MEAM (force field) run on hexagonal close-packed nickel finished: average volume per atom = 10.9 A^3/atom [observed: Ni (Fm-3m): volume 10.94 Å³/atom (293 K, diffraction)]
DFT (PBEsol) run on monoclinic MgCdZn2O4 in Pm, #6 finished: computed band gap = 0.76 eV
DFT (PBE) run on TeS3 in Im-3m (remark: doubtful) finished: avg. Fermi velocity v_F = 11.03 10⁵ m/s
optB86b-vdW run on monoclinic TaSnSe4 in P2/m, #10, 2D form, 2 monolayers finished: electronic DOS in a window of about ±0.2 eV centered on the Fermi energy = 0.404 states/eV per atom